Simulation summary

DFT (PBEsol) gives PbHfBa₂O₆ (space group P4/mmm, #123) an E_form of -2.63 eV/atom.
PET-OMAD-S (machine-learned potential) predicts that CuZnS2 (space group Pmc21) (-1.5% uniaxial strain along [100]) has an atomic volume of 17.9 Å3/atom.
DFT (PBEsol) predicts that Li₂HCl (space group R3̄m, #166) (uniaxially strained by +3% along [11̄00], zero transverse strain) (remark: without LO-TO splitting) has a highest Γ-point phonon frequency of 730 cm-1.
DFT (PBEsol) gives ZnMnS₂ (space group Cm, #8) a lattice parameter a of 6.482 angstrom, a unit cell dimension b of 3.812 angstrom, a cell length c of 6.330 angstrom, a ρ_calc of 3.916 g/cm^3, a ⟨d_NN⟩ of 2.309 angstrom and a conventional-cell β of 90.66 °.
DFT (r2SCAN) predicts that diamond (carbon) has a theoretical minimum vertical band gap of 5.843 eV. When it is measured, the smallest direct gap is 7.3 eV (diamond, Γ25'v to Γ15c).
PET-MAD-S 1.6 (machine-learned potential) gives rutile stannic oxide (under biaxial strain of +0.8% in the (001) plane) a strain energy per atom of 1.503 meV/atom and an average in-plane stress (σ_xx + σ_yy)/2 (tensile > 0) of 2.457 GPa.
DFT (LDA) predicts that MgCoGeO4 (space group Imma) (+1% biaxial strain in the (010) plane, other dimensions held) has a maximum site-projected spin moment of 2.494 μB.
DFT (PBEsol) gives Mn2P (space group P-62m) a magnetization M of 1.15 μB per atom.
hybrid DFT (HSE06) predicts that cubic magnesium germanide (external pressure of 1 GPa) has a theoretical energy gap of 0.52 eV. Measurements on Mg2Ge (Fm-3m) at ambient pressure find a band gap of 0.74 eV (extrapolated to 0 K).
DFT (PBE) predicts that Ga2AlN3 (space group Imm2) has a G_H of 108.2 GPa and a VRH-averaged elastic modulus E of 270.0 GPa.
DFT (PBE) gives ordered Ta₀.₅Nb₀.₅Ru (space group P4/mmm, #123) (under biaxial strain of -1.5% in the (100) plane) (remark: doubtful) an avg. Fermi velocity v_F of 3.748 10⁵ m/s.
SevenNet-0+D3(BJ) (machine-learned potential) gives Na2Nb4O11 (space group C2/m) a G_H of 22.83 GPa, a VRH-averaged elastic modulus E of 60.10 GPa, a ν (Hill average) of 0.316, a polycrystalline P-wave velocity of 4.647 km s⁻¹, a transverse wave speed c_T in a polycrystalline solid of 2.409 km s⁻¹ and a Debye temperature from elastic constants of 327.4 K.